Simulation summary

We ran PET-OMat-S (machine-learned potential) on InVC2 in R3m (remark: without LO-TO splitting) and found that its maximum zone-center phonon frequency (no LO-TO splitting) is 812 1/cm.

When CdHgTe2 in P4/mmm (+1.5% uniaxial strain parallel to [001]) is calculated with DFT-PBE, the density of states within about 0.2 eV of the Fermi energy is 0.465 states/eV per atom.

We ran PET-MAD-S 1.6+D3(BJ) (machine-learned potential) on WMoSe4 in P-6m2 (+1% biaxial strain in the (0001) plane) and found that its mean atomic volume is 21.1 Å³/atom.

Measurements on CaSnO3 (Pm-3m) find a volume of 10.97 Å³/atom (diffraction). When cubic perovskite calcium metastannate is calculated with DFT-r2SCAN, the mean atomic volume is 13.0 Å³/atom.

When CrAgSi in Pnma is calculated with DFT-PBE, the lattice parameter a is 6.245 Å, the unit-cell edge length b is 3.888 Å and the c-axis length is 7.647 Å.

We ran MACE-MPA-0 (machine-learned potential) on GeGa2Te4 in I-4m2 and found that its mean atomic volume is 28.1 Å³/atom.

We ran DFT-PBE on Mn3Cu3AsP2 in P-62m (remark: not the ground state) and found that its DOS at E_F is 0.639 states/eV per atom, its spin polarization near the Fermi level is -16.88 % and its largest atomic spin magnetic moment is 2.987 μB.

We ran MACE-MPA-0 (machine-learned potential) on TiCo2PdSi8 in P4/mmm and found that its B_0 is 142 GPa.

When TiGeO4 in Pmn2_1 is calculated with DFT-PBEsol, the lattice parameter a is 2.910 Å, the unit-cell edge length b is 9.044 Å, the c-axis length is 4.516 Å, the crystal density is 5.155 g/cm³ and the average nearest-neighbor distance is 1.904 Å.

When LiSbO2 in P4mm is calculated with HSE06@PBE (remark: doubtful: the step to a band edge, which was taken from another method's bands, may not hold here), the calculated min. direct gap is 2.132 eV.

We ran RPBE+D3 on 3R-gallium monoselenide and found that its energy difference ΔE with respect to the P63mc phase is -0.07 meV per atom.

When Sc2TiSiO7 in Cm (+1% uniaxial strain parallel to [100]) is calculated with DFT-PBEsol (remark: doubtful), the electron effective mass is 2.95 m_0.

Experimentally, unstrained SnO2 (P42/mnm) has a volume of 11.92 Å³/atom (diffraction). When anatase-type tin(IV) oxide (-1.2% (001) biaxial strain) is calculated with DFT-r2SCAN, the mean atomic volume is 13.5 Å³/atom.

We ran DFT-PBE on TaWRh3Co3 in P-4m2 and found that its mean atomic volume is 13.3 Å³/atom.

We ran PET-OMAD-S (machine-learned potential) on Ga7P2As5 in R3m and found that its G_VRH is 38.47 GPa, its polycrystalline Young's modulus (Hill) is 96.96 GPa, its elastic constant C11 is 127.1 GPa, its elastic constant C12 is 41.60 GPa, its elastic constant C13 is 33.20 GPa and its elastic constant C33 is 136.0 GPa.

We ran PBE+D3(BJ) on Zn2SeTe in P3m1 (uniaxial ε_[0001] = -3.6%, ε_⊥ = 0) and found that its hole effective mass (harmonic mean over directions) is 0.284 m_0.

We ran SevenNet-l3i5 (machine-learned potential) on Cs2IBr in Fm-3m and found that its B_0 is 10 GPa.

When Ni2SeS in P-6m2 (+3% uniaxial strain parallel to [1-100]) is calculated with DFT-PBE, the density of states within about 0.2 eV of the Fermi energy is 0.654 states/eV per atom, the average Fermi velocity is 3.518 10⁵ m/s, the strain energy is 2.336 meV per atom and the uniaxial stress σ (positive in tension) is 1.636 GPa.

We ran SevenNet-l3i5 (machine-learned potential) on CrTaNbC3 in I4mm and found that its mean atomic volume is 10.7 Å³/atom.

Measurements on NaPb (I41/acd) find a volume of 31.04 Å³/atom (diffraction). When NaPb in P4/mmm is calculated with PET-MAD-S 1.6 (machine-learned potential), the mean atomic volume is 27.7 Å³/atom.

We ran MS2 on SrBeTiPb2 in P4/nmm (-0.75% (001) biaxial strain) and found that its spin polarization near the Fermi level is 1.40 %.

We ran PET-OMat-S (machine-learned potential) on InAlN2 in Pmc2_1 (+1.6% (001) biaxial strain) and found that its strain energy is 6.519 meV per atom and its average of the two in-plane principal stresses (tension taken as positive) is 4.835 GPa.

We ran rigid-ion Morse (force field) on BaCaTi2O6 in P4/mmm (P4/mmm-ordered, unlike-pair fraction 67%) and found that its mean atomic volume is 12.1 Å³/atom.

We ran DFT-PBE on BaSrZrTiO6 in P4/n (remark: doubtful) and found that its hole effective mass (harmonic mean over directions) is 1.437 m_0.